GeSn4C (P3m1) | PET-OMAD-S (machine-learned potential) | minimum optical phonon frequency ω_min at the Γ point (imaginary modes negative) 27.01 1/cm
ordered Si0.5Ge0.5O2 (P2_1), +3% (001) biaxial strain | RPBE (remark: doubtful) | directional harmonic mean hole mass ⟨1/mh*⟩⁻¹ 2.916 mₑ
ordered Cd0.5Hg0.5S0.5Se0.5 (R3m), -3% (0001) biaxial strain | hybrid DFT (HSE06) | computed Eg (direct) 0.761 eV
Fe3Co (Pm-3m) | revPBE | average DOS within approximately ±0.2 eV of the Fermi level 1.255 states/eV per atom | spin polarization ratio near the Fermi energy -71.31 % | largest local magnetic moment (spin contribution) 2.651 Bohr magnetons
CdI2, nanosheet, isotropic in-plane strain of +0.75% | DFT-PBEsol | minimum optical phonon frequency ω_min at the Γ point (imaginary modes negative) 51.73 1/cm
TaSiCSn (Pmm2) | DFT-PBE | formation enthalpy 0.54 eV per atom
ordered Si0.5Ge0.25Sn0.25 (P3m1) | DFT-PBE | atomic volume 24.9 Å³ per atom
BaSrSnZrO6 (F-43m) | MACE-MPA-0 (machine-learned potential) | atomic volume 14.6 Å³ per atom
BiSbCr2O6 (R3) | hybrid DFT (HSE06) | net spin moment 0.60 Bohr magnetons per atom
ZnSiN2 (R-3m) | optB88-vdW | Debye temperature from elastic wave velocities 727.2 K
HfSSe (P3m1) | RPBE | computed Eg (direct) 1.639 eV
Cd3In2GeO8 (Cm) | HSE06@PBE | computed Eg (direct) 1.839 eV
Li2CuSb (F-43m), +2% (001) biaxial strain | revPBE (remark: without LO-TO splitting) | top zone-centre optical mode 338 1/cm
Pd (Fm-3m) | DFT (LDA) | elastic stiffness coefficient c44 80.89 GPa | Poisson's ratio from the Hill-averaged bulk and shear moduli 0.384 | vL (polycrystal) 4.930 km s⁻¹ | polycrystalline shear wave velocity 2.143 km s⁻¹ | Debye temperature from elastic wave velocities 297.9 K [expt.: C44 = 71.73 GPa (single crystal, 300 K), Poisson's ratio = 0.375, longitudinal speed of sound = 4540 m/s (fcc, 293 K), transverse speed of sound = 1900 m/s (fcc), Debye temperature = 274 K (low-temperature value)]
MnPt2Al (Fm-3m) | DFT-PBEsol | mass density 13.61 g cm⁻³ | ⟨dNN⟩ 2.655 Å | cell length a 6.131 Å | mean bond length between the Pt site and its 8 nearest neighbours 2.655 Å [expt.: a = 6.24 Å (L2_1, some L1_0 phase present)]
In2NI (R3m) | r2SCAN+D3(BJ) | computed Eg (direct) 0.365 eV
ordered Cd0.5Zn0.5Ge2O5 (Amm2) | DFT-PBEsol (remark: doubtful) | directional harmonic mean hole mass ⟨1/mh*⟩⁻¹ 1.287 mₑ
BeGeF4 (Pnma) | RPBE (remark: doubtful) | directional harmonic mean hole mass ⟨1/mh*⟩⁻¹ 2.996 mₑ
ordered Hg0.5Zn0.5Se (P3m1) | PBE+D3(BJ) | atomic volume 26.2 Å³ per atom
TaNbN2 (Imm2) | DFT-PBEsol (remark: doubtful) | average ε∞ 23.18 | orientationally averaged refractive index in the long-wavelength limit 4.814
β-Si3N4 (P6_3/m), +1.5% (0001) biaxial strain | DFT-PBE | cell length a 7.776 Å | c-axis length 2.909 Å | mass density 3.058 g cm⁻³ | ⟨dNN⟩ 1.756 Å | d_min(N–first shell) 1.755 Å | largest N–ligand distance in the first coordination shell 1.766 Å [expt.: unstrained Si3N4 (β, P63/m): a = 7.608, c = 2.911 Å, density = 3.1 g/cm³ (ceramic, hot-pressed)]
ordered Zr0.25Hf0.75O2 (C222) | SevenNet-l3i5+D3(BJ) (machine-learned potential) | G_Hill 42.06 GPa | VRH-averaged elastic modulus E 117.3 GPa | Poisson's ratio from the Hill-averaged bulk and shear moduli 0.395 | vL (polycrystal) 5.732 km s⁻¹ | polycrystalline shear wave velocity 2.388 km s⁻¹ | Debye temperature from elastic wave velocities 332.4 K
ordered Al0.75In0.25 (Pm-3m) | DFT-PBE | atomic volume 19.2 Å³ per atom
L12 Pd3Sn (Pm-3m) | DFT-PBE | G_Hill 54.80 GPa | VRH-averaged elastic modulus E 146.5 GPa | elastic stiffness coefficient c11 204.0 GPa | elastic stiffness coefficient c12 122.7 GPa | elastic stiffness coefficient c44 66.93 GPa | Poisson's ratio from the Hill-averaged bulk and shear moduli 0.337